Simulation summary

[TASK] Fe3Sn [P63/mmc]: DOS within ~0.4 eV of EF = 0.488 states/eV per atom, spin polarization near EF = -34.88 %, maximum site-projected spin moment = 2.738 μ_B [experiment: ordered moment = 2.27 μB (D0_19, for Fe, 77 K)]
[HSEsol+SOC] hafnium oxide [Pbcn]: calculated minimum direct band gap = 6.343 eV [experiment: HfO2 (monoclinic, P21/c): smallest direct gap = 5.61 eV (powder, 300 K, diffuse reflectance)]
[BEEF-vdW] Mn6Co5Ni [Immm], (001) surface, 18.0 Å film: net spin moment = 2.23 Bohr magnetons per atom
[SevenNet-0+D3(BJ) (machine-learned potential)] K3NaAu2Sb2 [Pm], cadmium substitutional on gold, substituted fraction x = 1/8: substitution energy E_sub = 0.22 eV
[HSE06] barium yttrium oxide [Cmcm], scandium substitutional on barium, substituted fraction x = 1/4: substitution energy E_sub = 1.09 eV
[B3PW91] beta-gadolinium molybdate [P-421m]: calculated maximum bandgap in the neighbourhood of the Fermi energy = 5.305 eV, calculated E_gap (HOMO-LUMO) = 5.305 eV, maximum site-projected spin moment = 6.834 μ_B
[HSE06] SrCaCu2P2 [P-3m1], (11-20) surface, 8.0 Å film: E_vac − E_VBM = 3.70 eV
[PBEsol] CoNi2, (0001) film, about 12 Å thick ({111} on the underlying cubic axes): DOS within ~0.2 eV of EF = 1.295 states/eV per atom, spin polarization near EF = -75.08 %, maximum site-projected spin moment = 1.707 μ_B
[HSE06] Pb8Sn2Se6TeS3 [Pm]: calculated band gap = 0.34 eV
[HSE06] BaMgS2O8 [R-3]: calculated maximum bandgap in the neighbourhood of the Fermi energy = 8.083 eV, calculated E_gap (HOMO-LUMO) = 8.083 eV
[LDA] CsCoCl3 [P63/mmc], Cu substituting for Co, 25% Cu: DOS within ~0.4 eV of EF = 0.696 states/eV per atom, spin polarization near EF = -64.89 %, total spin magnetic moment of the cell = 9.966 μ_B, maximum site-projected spin moment = 2.428 μ_B
[PET-OMat-S (machine-learned potential)] ZrNbCAs [P-3m1]: average volume per atom = 15.5 Å³ per atom
[HISS] NbSiSb [P4/nmm], (101) surface, 13.3 Å film: work function φ = 4.85 eV
[HSE06] zinc gallate [I41/amd], silver substitutional on gallium, substituted fraction x = 1/8 (remark: doubtful: it includes the strain energy of another functional's geometry): substitution energy E_sub = 6.50 eV
[PBEsol] Ta2N [P-31m], O substituting for N (site 2 of 2), 1 in 9: DOS within ~0.4 eV of EF = 0.423 states/eV per atom
[r2SCAN] HfZr3Sb2As2 [P3m1], germanium substitutional on arsenic (next to 6 Zr), substituted fraction x = 1/8: a-axis lattice constant = 3.926 Å, lattice parameter c = 13.34 Å, average distance from the impurity site to the 6 nearest atoms = 2.690 Å, relative variation of the volume per atom = 0.147 %